Calculated properties

RbAuF6 in R-3m (on the lattice of CsAuF6) was studied in PBEsol (remark: without LO-TO splitting), where its ω<sub>max</sub>(Γ) equals 611 cm⁻¹.
Within LC-ωPBE, Al<sub>3</sub>PSb<sub>2</sub> in P3m1 (-1.6% uniaxial deformation along [0001]) is found to have a calculated bandgap of 5.44 eV.
KNaI<sub>2</sub>Cl<sub>4</sub> in P-1 was studied in r²SCAN+D4, where its mean high-frequency relative permittivity equals 3.137 and its direction-averaged n(0) equals 1.771.
Within PBEsol, CaBePH in P3m1 is found to have an effective mass of electrons of 0.67 m_e.
TiCu4Al3 in I4/mmm was studied in r2SCAN, where its average DOS within approximately ±0.2 eV of the Fermi level equals 0.488 states/eV per atom.
Cu<sub>7</sub>Si (copper silicide) in Fm-3m was studied in TM, where its cell volume per atom equals 11.4 Å³/atom.
Within r2SCAN, SrAl<sub>2</sub>O<sub>4</sub> (strontium aluminum oxide) in Ama2 is found to have a cell volume per atom of 13.8 Å³/atom. Experimentally, SrAl2O4 (P21) has a volume of 13.71 Å³/atom (diffraction).
LaIr2B2N in I4/mmm (-0.8% uniaxial strain along [001]) was studied in r2SCAN, where its lowest optical phonon frequency at Γ (imaginary shown as negative) equals 103.2 cm⁻¹.
RbKTl2Au4Te4 in C2/m was studied in PBEsol, where its cell volume per atom equals 30.2 Å³/atom.
Within PET-OMat-S (machine-learned potential), MnScAlS2Se2 in P1 is found to have a heat of formation of -1.05 eV/atom.
Within AM05, Y<sub>2</sub>ZnGeN<sub>4</sub> in I-4 is found to have a calculated bandgap of 2.15 eV.
Ba<sub>3</sub>SrTa<sub>2</sub>O<sub>9</sub> (barium strontium tantalum oxide) in P-3m1 (+2.4% (10-10) biaxial strain) was studied in PBEsol, where its cell volume per atom equals 15.9 Å³/atom. As measured, unstrained Ba3SrTa2O9 (P63/mmc) has a volume of 16.34 Å³/atom (diffraction).
ZrPd<sub>2</sub>Zn<sub>3</sub> intermetallic in P4mm was studied in r2SCAN, where its lowest optical phonon frequency at Γ (imaginary shown as negative) equals 81.33 cm⁻¹.
BaHg<sub>2</sub> intermetallic in Imma (lattice parameters set to BaIn<sub>2</sub> values) was studied in HSE06, where its average DOS within approximately ±0.2 eV of the Fermi level equals 0.690 states/eV per atom.
Within PET-OMAD-S (machine-learned potential), BaGa<sub>3</sub>In intermetallic in I4mm (remark: without LO-TO splitting) is found to have an ω<sub>max</sub>(Γ) of 172 cm⁻¹.
K<sub>3</sub>RbAg<sub>2</sub>Bi<sub>2</sub> intermetallic in Pm was studied in r²SCAN+D3(BJ)-ATM, where its ε(0) equals 11.4.